Calculated properties

## TiZrSe2H2Br2 [R3m, No. 160], superlattice period 2 + 2
HSE06+D3 results
volumetric mass density: 5.287 g/cc
mean nearest-neighbour (NN) spacing: 2.337 Å
unit cell dimension a: 3.478 Å
unit-cell parameter c: 82.53 Å
average nearest-neighbor distance around Ti (CN = 3): 2.008 Å
average nearest-neighbor distance around Zr (CN = 3): 2.010 Å

## AlScTe3 [Imm2, No. 44], superlattice period 1 + 1
HSE06 results
volumetric mass density: 3.810 g/cc
mean nearest-neighbour (NN) spacing: 2.658 Å
unit cell dimension a: 7.774 Å
lattice constant b: 8.210 Å
unit-cell parameter c: 12.42 Å
average nearest-neighbor distance around Al (CN = 4): 2.648 Å

## 4H-zinc selenide
r2SCAN results
volumetric mass density: 5.271 g/cc
mean nearest-neighbour (NN) spacing: 2.452 Å
unit cell dimension a: 4.002 Å
unit-cell parameter c: 13.11 Å
average nearest-neighbor distance around Se (CN = 4): 2.453 Å
experimental value: ZnSe (zincblende, F-43m): density = 5.27 g/cm³

## cubic perovskite yttrium orthoaluminate [Pm-3m, No. 221]
HSE06 results
volumetric mass density: 5.482 g/cc
mean nearest-neighbour (NN) spacing: 1.990 Å
unit cell dimension a: 3.675 Å
average nearest-neighbor distance around Y (CN = 12): 2.599 Å
experimental value: YAlO3 (orthorhombic perovskite, Pnma): density = 5.35 g/cm³

## YInN [P3m1], 4 + 4 superlattice
r2SCAN results
volumetric mass density: 6.411 g/cc
mean nearest-neighbour (NN) spacing: 2.398 Å
unit cell dimension a: 3.459 Å
unit-cell parameter c: 21.78 Å
average nearest-neighbor distance around In (CN = 3): 2.407 Å
average nearest-neighbor distance around Y (CN = 3): 2.403 Å

## Au2TiSc [Pmm2, No. 25], superlattice period 3 + 3
PBEsol results
volumetric mass density: 11.48 g/cc
mean nearest-neighbour (NN) spacing: 2.797 Å
unit cell dimension a: 3.123 Å
lattice constant b: 13.89 Å
unit-cell parameter c: 4.872 Å
average nearest-neighbor distance around Ti (CN = 12): 2.913 Å

## Ti2TaMoGeSi [Pm], 2 + 2 superlattice
r2SCAN results
volumetric mass density: 8.453 g/cc
mean nearest-neighbour (NN) spacing: 2.571 Å
unit cell dimension a: 7.197 Å
lattice constant b: 3.508 Å
unit-cell parameter c: 7.367 Å
lattice angle β of the conventional cell: 90.73 degrees

## TiSeS [Imma], 1 + 1 superlattice
r2SCAN results
volumetric mass density: 4.168 g/cc
mean nearest-neighbour (NN) spacing: 2.471 Å
unit cell dimension a: 7.029 Å
lattice constant b: 7.234 Å
unit-cell parameter c: 9.959 Å
average nearest-neighbor distance around S (CN = 3): 2.433 Å

## Mn2Fe4SiGe [P4/mmm], 1 + 1 superlattice
PBEsol results
volumetric mass density: 8.006 g/cc
mean nearest-neighbour (NN) spacing: 2.494 Å
unit cell dimension a: 3.554 Å
unit-cell parameter c: 7.125 Å
average nearest-neighbor distance around Ge (CN = 12): 2.534 Å
average nearest-neighbor distance around Si (CN = 12): 2.496 Å

## ZnCdSb2P2 [Pm], 2 + 2 superlattice
PBEsol results
volumetric mass density: 6.258 g/cc
mean nearest-neighbour (NN) spacing: 2.615 Å
unit cell dimension a: 6.910 Å
lattice constant b: 3.662 Å
unit-cell parameter c: 10.26 Å
lattice angle β of the conventional cell: 98.83 degrees

## MnCrP2 [Pmn21, No. 31]
PBEsol results
volumetric mass density: 6.101 g/cc
mean nearest-neighbour (NN) spacing: 2.265 Å
unit cell dimension a: 2.971 Å
lattice constant b: 5.264 Å
unit-cell parameter c: 5.878 Å
average nearest-neighbor distance around P (CN = 8): 2.375 Å

## CuLiBaO2 [Imma, No. 74], superlattice period 1 + 1
HSE06 results
volumetric mass density: 4.898 g/cc
mean nearest-neighbour (NN) spacing: 1.984 Å
unit cell dimension a: 5.532 Å
lattice constant b: 5.814 Å
unit-cell parameter c: 10.11 Å
average nearest-neighbor distance around Cu (CN = 2): 1.831 Å

## PrLaS2Cl2 [P4mm, No. 99], superlattice period 1 + 1
PBEsol results
volumetric mass density: 5.165 g/cc
mean nearest-neighbour (NN) spacing: 2.838 Å
unit cell dimension a: 4.213 Å
unit-cell parameter c: 7.513 Å
average nearest-neighbor distance around Pr (CN = 9): 2.956 Å
average nearest-neighbor distance around La (CN = 9): 2.976 Å

## Pd3Ni3V2 [Pmmn, No. 59], superlattice period 2 + 2
r2SCAN results
volumetric mass density: 9.786 g/cc
mean nearest-neighbour (NN) spacing: 2.491 Å
unit cell dimension a: 3.710 Å
lattice constant b: 7.537 Å
unit-cell parameter c: 7.248 Å
average nearest-neighbor distance around Ni (CN = 12): 2.560 Å

## BaSrHgSn [P4/mmm], 1 + 1 superlattice
r2SCAN results
volumetric mass density: 6.471 g/cc
mean nearest-neighbour (NN) spacing: 3.514 Å
unit cell dimension a: 5.832 Å
unit-cell parameter c: 8.213 Å
average nearest-neighbor distance around Sr (CN = 8): 3.483 Å
average nearest-neighbor distance around Ba (CN = 8): 3.655 Å

## Fe3N [P6322]
PBEsol results
volumetric mass density: 7.788 g/cc
mean nearest-neighbour (NN) spacing: 1.877 Å
unit cell dimension a: 4.579 Å
unit-cell parameter c: 4.264 Å
average nearest-neighbor distance around Fe (CN = 2): 1.877 Å
experimental value: density = 7.36 g/cm³, a = 4.698, c = 4.379 Å

## BiSnNi4Sb2 [Pmm2, No. 25], superlattice period 1 + 1
r2SCAN results
volumetric mass density: 9.806 g/cc
mean nearest-neighbour (NN) spacing: 2.593 Å
unit cell dimension a: 3.573 Å
lattice constant b: 3.914 Å
unit-cell parameter c: 9.758 Å
average nearest-neighbor distance around Sn (CN = 7): 2.702 Å

## MgZnO2 [P4/mmm], 1 + 1 superlattice
PBEsol results
volumetric mass density: 5.290 g/cc
mean nearest-neighbour (NN) spacing: 2.119 Å
unit cell dimension a: 3.002 Å
unit-cell parameter c: 4.237 Å
average nearest-neighbor distance around Mg (CN = 6): 2.122 Å
average nearest-neighbor distance around Zn (CN = 6): 2.122 Å

## Cs6TeSe5 [P31m, No. 157]
r2SCAN results
volumetric mass density: 3.908 g/cc
mean nearest-neighbour (NN) spacing: 3.076 Å
unit cell dimension a: 10.00 Å
unit-cell parameter c: 6.471 Å
average nearest-neighbor distance around Cs (CN = 6): 3.731 Å

## InNiCoSb [Pmn21, No. 31]
r2SCAN results
volumetric mass density: 8.689 g/cc
mean nearest-neighbour (NN) spacing: 2.525 Å
unit cell dimension a: 3.862 Å
lattice constant b: 5.181 Å
unit-cell parameter c: 6.765 Å
average nearest-neighbor distance around Sb (CN = 6): 2.567 Å

## Y6AsPTe4 [P2/m, No. 10], superlattice period 1 + 1
r2SCAN results
volumetric mass density: 5.803 g/cc
mean nearest-neighbour (NN) spacing: 2.939 Å
unit cell dimension a: 7.317 Å
lattice constant b: 4.217 Å
unit-cell parameter c: 10.66 Å
lattice angle β of the conventional cell: 90.02 degrees

## TiTaSi4 [F222, No. 22], superlattice period 1 + 1
r2SCAN results
volumetric mass density: 6.647 g/cc
mean nearest-neighbour (NN) spacing: 2.532 Å
unit cell dimension a: 4.789 Å
lattice constant b: 8.303 Å
unit-cell parameter c: 8.572 Å
average nearest-neighbor distance around Ti (CN = 10): 2.686 Å

## PtNiNb2 [Pmm2, No. 25], superlattice period 3 + 3
r2SCAN results
volumetric mass density: 11.99 g/cc
mean nearest-neighbour (NN) spacing: 2.677 Å
unit cell dimension a: 2.758 Å
lattice constant b: 13.43 Å
unit-cell parameter c: 4.929 Å
average nearest-neighbor distance around Pt (CN = 12): 2.812 Å

## WRuO4 [Cmmm, No. 65], superlattice period 1 + 1
r2SCAN results
volumetric mass density: 8.832 g/cc
mean nearest-neighbour (NN) spacing: 1.962 Å
unit cell dimension a: 6.755 Å
lattice constant b: 6.848 Å
unit-cell parameter c: 2.836 Å
average nearest-neighbor distance around Ru (CN = 6): 2.030 Å